Simulation summary

Formula, Symmetry, System, Theory, Remark, Result, observed
Cd2HgS2Te, "Imm2, no. 44", -, HSE, -, effective mass of electrons 0.09 mₑ, -
LaMoN3, "Pmc21, no. 26", -, r²SCAN+SOC, -, E_form -1.1 eV atom⁻¹, -
ZrTiSi, "I4/mmm, no. 139", +2.4% biaxial strain in the (001) plane, HSE, -, atomic volume 18 Å3/atom, -
VPd3, Pm-3m, +2.4% biaxial strain in the (111) plane, HSE, not the ground state, atomic volume 15 Å3/atom, unstrained VPd3 (I4/mmm): volume = 14.34 Å³/atom (diffraction)
LaAgMgIn4, "P4/mmm, no. 123", -, r²SCAN, -, lowest zone-center optical phonon frequency (negative if imaginary) 57.20 1/cm, -
BaAl2O4, P6322, -, rigid-ion Morse (force field), -, atomic volume 15 Å3/atom, volume = 14.88 Å³/atom (diffraction)
Nb4W5, "P-3m1, no. 164", -, rMS-RPBEl, -, calculated E_gap 0.0 eV, -
EuCa3Zn2, "P4mm, no. 99", -, HSE, -, bulk modulus K 23 GPa, -
Si4GeSn3, Amm2, -, LDA, -, calculated E_gap 0.0 eV, -
BaFeAsO6, "P312, no. 149", on the lattice of BaRuAsO6, MACE-MPA-0 (machine-learned potential), without LO-TO splitting, highest Γ-point phonon frequency 585 1/cm, -
RaAl2H6, "R3m, no. 160", -, PET-MAD-S 1.6 (machine-learned potential), -, lowest zone-center optical phonon frequency (negative if imaginary) -293.2 1/cm, -
Ta3NbCN3, "Pm, no. 6", -, GGA-PBEsol, -, Debye temperature (elastic) 615.9 K, -
Sr2PtSe, R-3m, -, GGA-PBEsol, -, hole effective mass (harmonic mean over directions) 0.262 mₑ; polycrystalline shear modulus in the Voigt-Reuss-Hill approximation 24.67 GPa; polycrystalline Young's modulus (Hill) 63.04 GPa; elastic stiffness coefficient c11 77.60 GPa; elastic stiffness coefficient c12 26.42 GPa, -
Zr3CuPtNiAl3, "P-6, no. 174", -, MACE-MPA-0 (machine-learned potential), -, atomic volume 17 Å3/atom, -
Al2InGaTe2SeS, "Cm, no. 8", -, optB86b-vdW, -, hole effective mass (harmonic mean over directions) 0.433 mₑ, -
YLuTaAsO8, "I-4m2, no. 119", -, PET-OMAD-S (machine-learned potential), -, polycrystalline shear modulus in the Voigt-Reuss-Hill approximation 39.68 GPa; polycrystalline Young's modulus (Hill) 107.0 GPa; elastic stiffness coefficient c11 190.7 GPa; elastic stiffness coefficient c12 55.83 GPa; elastic stiffness coefficient c13 82.79 GPa; elastic stiffness coefficient c33 260.2 GPa, -
zircon-type lutetium vanadate, -, "+2.4% biaxial strain in the (001) plane, other dimensions held", HSE, -, lowest zone-center optical phonon frequency (negative if imaginary) 95.94 1/cm, -
ZnWN2, P63mc, -, r²SCAN, -, lattice parameter along the a axis 2.917 angstrom; c lattice constant 11.45 angstrom; ρ_calc 10.91 g/cm3; mean nearest-neighbor separation 1.989 angstrom, -
Au2ZnGeTe4, I-42m, -, HSE, -, calculated E_gap 0.0 eV, -
AgPbP, "R3m, no. 160", -, GGA-PBEsol, -, elastic stiffness coefficient c33 177.1 GPa; elastic stiffness coefficient c44 3.29 GPa; Poisson's ratio (Voigt–Reuss–Hill average) 0.354, -
ScGaAl2N4, "P3m1, no. 156", -, r²SCAN, without LO-TO splitting, highest Γ-point phonon frequency 785 1/cm, -
Mg2Pb2SnS5, "R3m, no. 160", -, PET-MAD-S 1.6 (machine-learned potential), -, atomic volume 23 Å3/atom, -
CaIn2O4, Cmcm, -, GGA-PBEsol, -, lowest zone-center optical phonon frequency (negative if imaginary) 51.66 1/cm; average ε∞ 4.764; direction-averaged lattice contribution to the thermal conductivity at 300 K 5.502 W m⁻¹ K⁻¹; isotropic average of the lattice thermal conductivity tensor at 300 K in the absence of isotopic disorder 5.516 W m⁻¹ K⁻¹; static refractive index n(0) averaged over directions 2.183, -
Nb6Pt3Cu2Ni, "C2/m, no. 12", -, PET-OMat-S (machine-learned potential), -, bulk modulus K 187 GPa, -